crystal	space group	case	functional	remark	result	measured
cubic Hf4Co7Ge6	Im-3m	-	DFT-PBE	-	ΔHf -0.59 eV atom⁻¹	-
monoclinic Hf2Nb2CN3	Pm	+1.5% (001) biaxial strain	DFT (LDA)	-	calculated band gap 0.00 eV	-
Pb3C2Ge	P3m1	+3% uniaxial strain along [0001]	r²SCAN+rVV10	-	density of electronic states g(E) within roughly 0.2 eV on either side of the Fermi level 0.253 states/eV per atom	-
In2TeS	P4/mmm	-	DFT-PBE	-	average volume per atom 25.3 Å3/atom	-
cubic MoNi2Sn	Fm-3m	+1.5% (001) biaxial strain, out-of-plane dimension fixed	DFT-PBE	-	net magnetization 0.33 μB per atom	-
WS2	-	two-dimensional crystal	DFT-r2SCAN	-	cell parameter a 3.181 Å; average nearest-neighbor distance 2.409 Å; geometric thickness (center to center of the outermost atoms) 3.118 Å; shortest W nearest-neighbour distance 2.409 Å; maximum distance from W to its first-shell neighbors 2.409 Å	-
tetragonal AlTaO4	P-4m2	-	DFT-PBE	-	average volume per atom 10.0 Å3/atom	AlTaO4 (C2/m): volume 11.73 Å³/atom (diffraction)
δ-WN	P-6m2	-	DFT-PBEsol	-	stiffness matrix element C13 283.8 GPa; stiffness matrix element C33 752.6 GPa; stiffness matrix element C44 127.6 GPa	-
tetragonal LiCuF2	P4/mmm	-	PBE+D3(BJ)	-	average volume per atom 10.5 Å3/atom	-
cubic EuAg3	Fm-3m	-	PET-OMat-S (machine-learned potential)	-	polycrystalline shear modulus in the Voigt-Reuss-Hill approximation 1.03 GPa; isotropic Young's modulus in the Voigt–Reuss–Hill (VRH) scheme 3.06 GPa; stiffness matrix element C11 54.24 GPa; stiffness matrix element C12 48.63 GPa; stiffness matrix element C44 0.44 GPa; Poisson's ratio (Voigt–Reuss–Hill average) 0.490	-
trigonal TaNb2TiCo8	P3m1	-	DFT-PBEsol	-	net magnetization 0.25 μB per atom	-
HfSi2O6	C222	+5.4% shear strain between [100] and [010]	DFT (LDA)	doubtful	directionally averaged hole effective mass (harmonic mean) 2.198 m0	-